Rb2CaMgCl6 [I4/m, No. 87] by HSE06 → computed min. direct gap 6.71 eV
NV⁻ center in 3C-SiC with Sn at a back site under (+0.6, +0.6, 0)% strain by PBE (216 sites) → axial zero-field splitting (ZFS) constant D 903.6 MHz, ZFS parameter E 48.8 MHz
(1 0 0)-oriented NbRh surface [Pmma, No. 51] by PBE → WF 4.24 eV
YBiCl6 [Amm2, No. 38] by r2SCAN+rVV10 → effective mass of electrons 0.65 m_0
Sr2PdAs [Pmmn] by r²SCAN → formation energy -0.95 eV per atom
Ac2CuSiH3 [R3m, No. 160] by r²SCAN → computed E_gap 0.00 eV
Cs3WO4F [I4/mcm] by r²SCAN → computed min. direct gap 5.57 eV
CaRu2P2 [I4/mmm] by r²SCAN → net magnetic moment μ 0.00 μ_B/atom
KBaFe2O6 [R-3m, No. 166] by r²SCAN → net magnetic moment μ 0.00 μ_B/atom
Y2CoGa [Fm-3m] by r²SCAN → formation energy -0.41 eV per atom
YZrSi2 [P21/m, No. 11] by r²SCAN → V/N 19.6 Å³/atom
Li3La2P3 [R-3m, No. 166] by r2SCAN+rVV10 → V/N 20.2 Å³/atom
RaUN2 [R-3m, No. 166] by r²SCAN (remark: the magnetic order is undecided) → site magnetic moment (max.) 1.31 μ_B, magnetization 0.05 T, magnitude of the spin polarisation of the Fermi-level density of states 25 %, energy by which FM order is favored over the best competing order 0.0 meV per magnetic atom
HfCu2Si2 [P4/nmm] by r²SCAN → V/N 14.1 Å³/atom
GeNCl [P4/nmm, No. 129] by r2SCAN+D4 → formation energy -0.40 eV per atom
(0001)-oriented Pb2Cd(BO3)2 surface [P-3, No. 147], against: CdTe by band alignment (HSE06, as a correction to r2SCAN+rVV10) → HSE06 CBO vs. CdTe at the lowest-energy facet 3 eV, hole barrier height Φh from CdTe (HSE06, most stable facet) -0.28 eV, HSE06 limiting barrier height for carriers from CdTe -0.28 eV
BaSeS [P-1], (011) surface by r2SCAN+rVV10 → specific surface energy 0.44 J m-2
ordered LiBr0.25Cl0.75 [P-43m, No. 215] by r²SCAN → formation energy -1.98 eV per atom
LaPtAgSn2 [P4/nmm, No. 129] by r²SCAN → net magnetic moment μ 0.00 μ_B/atom
(1 0 0)-oriented BeInF3 surface [Pbca, No. 61] by r2SCAN+rVV10 → ionisation energy 4.19 eV
NaAs4O6Cl [P6/mmm, No. 191] by optB86b-vdW → formation energy -1.37 eV per atom
tetragonal SnP by r²SCAN → computed E_gap 0.00 eV
hexagonal 4H-SiC with Ga at a doping level of 10^19.4 cm⁻³ (growth conditions: 1200 °C, anion share 1) by HSE06 defect energies in mass action (remark: in holes, at the solubility limit) → base-10 logarithm of the doping limit per cm³ 15.84
(1 1 1)-oriented Pt surface [Fm-3m, No. 225] by r²SCAN → WF 5.75 eV; vs experiment: work function 5.7 eV (fcc, (111) face)